First-principles data

We ran SCAN on BiPS4 [Ibca] and found that its mean atomic volume is 24.6 Å³ per atom. Experimentally, it has a volume of 24.13 Å³/atom (diffraction).

We ran r2SCAN+D4 on orthorhombic Mo2BC (molybdenum borocarbide) [Cmcm] and found that its mean atomic volume is 10.2 Å³ per atom.

When monoclinic lead chromate is calculated with HSEsol, the mean atomic volume is 14.4 Å³ per atom. Experiment gives it a volume of 14.67 Å³/atom (diffraction).

We ran PBE0 on monoclinic AsSeI [P2_1/c] (remark: it relaxed far from the starting structure) and found that its mean atomic volume is 35.9 Å³ per atom. In experiments on AsSeI (P21/c), the volume is 30.09 Å³/atom (diffraction).